Simulation summary

Within DFT-r2SCAN, Hf3NbMo2N6 (R3) is found to have a DOS within ~0.4 eV of EF of 0.271 states/eV per atom.
A Hf-for-U substitution in UIr2Si2 (I4/mmm) (1 in 6) was studied in DFT-PBEsol, where its unit-cell parameter a equals 3.983 Å, its length of lattice vector c equals 9.958 Å, its avg. dopant–NN distance (16 neighbors) equals 3.101 Å and its ΔV_atom/V_atom equals -0.777 %.
TaWNb2Si4P4 (I4mm) was studied in r²SCAN+SOC, where its DOS within ~0.4 eV of EF equals 0.216 states/eV per atom.
Within DFT-r2SCAN, a N-for-O substitution (site 1 of 2) in Ba2Ir3O9 (I23) (1 in 18) is found to have a ΔE_sub of 3.05 eV.
Within WC, neutral antisite Mg on the Se sublattice (site 2 of 2) in MgZn5Se2Te4 (P3m1) (36-atom cell, from the pure elements) (remark: doubtful: it includes the strain energy of another functional's geometry) is found to have a formation energy of 4.32 eV.
Within optB86b-vdW, Hf2PtAl2 (P4/mbm) is found to have a DOS within ~0.4 eV of EF of 0.418 states/eV per atom.
Within DFT (LDA), a sheet of V2S (P4/nmm) (1 layer) is found to have an electron work function of 4.58 eV.
The neutral He interstitial in KAgHfF6 (P312) (27-atom cell, from the pure elements) was studied in optB88-vdW (remark: doubtful: it includes the strain energy of another functional's geometry), where its formation energy equals 0.02 eV.
Within r²SCAN+rVV10, an Ag-for-W substitution (5-fold site) in α-La2W2O9 (1 in 4) is found to have a cell spin magnetic moment of 1 μB and a max. atomic spin moment ms of 0.660 μB.
TiBi (P4/nmm) was studied in rev-vdW-DF2, where its volume per atom equals 24.3 Å^3/atom.
Measurements on undoped CaSnO3 (R-3) find a band gap of 4.4 eV (powder, optical absorption). Within DFT-HSE06, a Sc-for-Sn substitution in ilmenite-type calcium stannate (25% Sc) is found to have a calculated largest Eg near the Fermi energy of 4.338 eV, a calculated HOMO-LUMO energy gap ΔEHL of 0.150 eV, a cell spin magnetic moment of 1 μB and a max. atomic spin moment ms of 0.199 μB.
NbSn2S6 (R-3) was studied in TM, where its DOS within ~0.4 eV of EF equals 0.255 states/eV per atom.
An Al-for-Zn substitution (next to 3 Au, 4 Pt and 5 Zn) in Pt2AuZn6 (C2/m) (1 in 24) was studied in DFT-PBEsol, where its DOS within ~0.4 eV of EF equals 0.260 states/eV per atom.
Measurements on In0.2Ga0.8As (alloy, F-43m) find a band gap of 1.13 eV (film, 300 K, direct; epitaxial single crystal on (100) GaAs, n = 1e17-1e18 cm-3, electroreflectance). Within DFT-r2SCAN, a (010)-oriented ordered In0.2Ga0.8As surface (Cm) (6.1 Å film) is found to have a calculated bandgap of 0.57 eV.
A (11-20)-oriented slab of Rb2K2BeAs2 (about 8 Å thick (on the ordered crystal's own axes)) was studied in SOGGA, where its calculated smallest valence-to-conduction band gap at the same k-point equals 0.254 eV.
Within MACE-MPA-0 (machine-learned potential), a (110)-oriented RuCo2Ni2Al5 surface (P4mm) (8.2 Å film) is found to have a surface formation energy of 1.86 J m⁻².